According to MS2, CuIr [P4/mmm] (remark: doubtful: it includes the strain energy of another functional's geometry) has an E_f of 0.28 eV/atom.
At the PBEsol level, VTi2CN2 [P3m1] shows a V/N of 9.1 Å³ per atom.
According to PBE0@PBE, NaTlO2 [R-3m] (at 1.5 GPa) has a calculated band gap of 2.49 eV.
At the rev-vdW-DF2 level, TiZr2C3 [P-3m1] shows a calculated band gap of 0.00 eV.
At the PBE level, WNb2CN2 [P-6m2] shows an E_f of -0.63 eV/atom.
According to PBEsol, SrP [P-62m] has a unit cell dimension a of 8.001 angstrom, a length of lattice vector c of 5.959 angstrom, a mass density of 3.577 g/cm^3 and a ⟨d_NN⟩ of 2.668 angstrom. In experiments on it, a = 8.04, c = 6.031 Å (diffraction).
At the PET-OMAD-S (machine-learned potential) level, half-Heusler InLiGe shows a Voigt–Reuss–Hill shear modulus of 30.79 GPa, a Hill Young's modulus E_H of 75.46 GPa, a c11 of 79.92 GPa, a c12 of 28.71 GPa, a c44 of 34.83 GPa and a VRH Poisson's ratio of 0.225.
At the r2SCAN level, AgMo3 [Pm-3m] (at the lattice parameters of Mo3Ni) shows a calculated band gap of 0.00 eV.
At the PBEsol level, TaHfC2 [P4/mmm] (m/n superlattice, m = 1, n = 1) shows a mass density of 13.84 g/cm^3, a ⟨d_NN⟩ of 2.254 angstrom, a unit cell dimension a of 3.195 angstrom, a length of lattice vector c of 4.509 angstrom, an average distance between Ta and its 6 nearest neighbours of 2.258 angstrom and an average distance between Hf and its 6 nearest neighbours of 2.258 angstrom. Experimentally, Ta0.5Hf0.5C (alloy, rock salt, Fm-3m) has a density of 13.6 g/cm³ (X-ray diffraction).
According to PBEsol, ZnMgO2 [P4/mmm] (shear strain of +1.5% between the [001] and [100] directions) has a compression modulus of 173 GPa.
According to GFN1-xTB (tight binding), In4P3Sb [I-42m] has a c44 of 23.01 GPa, a VRH Poisson's ratio of 0.367, a Vickers hardness (empirical model) of 2.773 GPa, an isotropic aggregate V_P of 4.195 km s⁻¹, a polycrystalline shear wave velocity of 1.922 km s⁻¹ and a θ_D^el of 212.0 K.
According to PBEsol, Al3NiRhIr [P4mm] has an intrinsic resistivity at 300 K of 11.8 micro-ohm cm.
According to r2SCAN, YKS2 [R-3m] (external pressure of 2 GPa) has a V/N of 24.9 Å³ per atom. Experimentally, YKS2 (R-3m) at ambient pressure has a volume of 25.54 Å³/atom (293 K, diffraction).
At the HSE06@PBE level, GaB2As2Sb [I-4m2] shows a calculated band gap of 0.91 eV.
At the r2SCAN level, AlCu2Ag [P-6m2] shows an E_f of 0.22 eV/atom.
At the PBEsol level, Al3Ti [Fmmm] shows a V/N of 15.6 Å³ per atom.